DFT results

K$_2$HgTe (Fm$\bar{3}$m)
functional: DFT (LDA)
computed energy band gap: 1.63 eV

ordered Ti$_{0.25}$Zr$_{0.75}$N (Pmmm)
functional: DFT-r2SCAN
computed energy band gap: 0.00 eV

Sr$_3$Ga$_2$O$_6$ (I4/mmm)
functional: revTPSS
computed energy band gap: 1.29 eV

Li3Tl2Br5 (C2/m), -0.5% biaxial strain in the (001) plane
functional: DFT-PBEsol
computed energy band gap: 2.94 eV

AlGa$_2$As$_2$Sb (P3m1)
functional: DFT-HSE06
computed energy band gap: 0.51 eV

FrAu$_3$SeS (Cm)
functional: r2SCAN0
computed energy band gap: 3.38 eV

magnesium sulfide (MgS) (P4/nmm)
functional: HSE06+D3
computed energy band gap: 3.75 eV

Cu$_2$InScO$_4$ (P2/m)
functional: DD-r2SCANH
computed energy band gap: 3.05 eV

BaCa$_2$S$_3$ (P$\bar{3}$m1)
functional: DFT-HSE06
computed energy band gap: 3.07 eV

Ag$_3$NbO$_4$ (Imm2)
functional: DFT-HSE06
computed energy band gap: 1.85 eV

HfTeSe (C2/m), at 6 GPa
functional: r2SCAN+rVV10
computed energy band gap: 0.00 eV

GaAl$_2$N$_3$ (I$\bar{4}$m2), -2% equibiaxial strain in (001)
functional: HSE06@PBE
computed energy band gap: 4.40 eV
experiment: GaAl2N3 (alloy, P63mc): band gap = 4.87 eV (film, optical transmittance and reflectance)

BiGaO$_3$ (Cm), at 3 GPa
functional: HISS
computed energy band gap: 3.77 eV

K$_2$MnF$_2$Cl$_4$ (I4/mmm)
functional: DFT-HSE06
computed energy band gap: 2.04 eV

RbKLi$_2$Se$_2$ (P4mm)
functional: DFT-HSE06
computed energy band gap: 3.38 eV

Ba2O6RuSc (No. 166), constrained to the Ba2LaRuO6 lattice
functional: PBEsol+DMFT
computed energy band gap: 1.27 eV

AlVO4 (Cmcm)
functional: PBEsol+DMFT
computed energy band gap: 3.77 eV

Rb$_3$AlGa$_2$Bi$_3$H$_3$ (R3)
functional: HISS+SOC
computed energy band gap: 0.29 eV

Pt$_4$Rh$_6$LiAu (I4/mmm)
functional: HSE12s
computed energy band gap: 0.00 eV

Ag$_2$ZrF$_6$ (P$\bar{3}$1m)
functional: MS0
computed energy band gap: 2.73 eV

Ba$_2$GaNbO$_6$ (Fm$\bar{3}$m)
functional: DSH
computed energy band gap: 5.76 eV

YGaAl2N4 (Cm)
functional: LC-ωPBE
computed energy band gap: 8.72 eV

SrMg$_2$AsSb (P3m1)
functional: r2SCANh
computed energy band gap: 1.76 eV

LaCuGa2 (R-3m), on the lattice of LaAuGa2
functional: DFT-HSE06
computed energy band gap: 0.00 eV

NbTiGeSi$_3$ (C2)
functional: DFT-HSE06
computed energy band gap: 0.00 eV

MgSi$_2$ (R$\bar{3}$m), in the MgGe$_2$ lattice
functional: DFT-PBEsol
computed energy band gap: 0.00 eV

Hg3Sn2Se2Te3 (R3m)
functional: DFT-r2SCAN
computed energy band gap: 0.00 eV

B19 MoRh
functional: PBEsol+DMFT
computed energy band gap: 0.00 eV
experiment: MoRh (phase not stated): band gap = 0 eV (a metal, no gap)

TiMo$_2$Ni$_9$ (Fmmm)
functional: BLYP
computed energy band gap: 0.00 eV

HfTa$_2$W$_3$ (Cmm2)
functional: r2SCAN+SOC
computed energy band gap: 0.00 eV

Cs$_2$Na$_2$PoTe (Imma)
functional: DFT-r2SCAN
computed energy band gap: 2.22 eV

half-Heusler ZrRhBi, -2% equibiaxial strain in (001)
functional: RS-DDH
computed energy band gap: 1.20 eV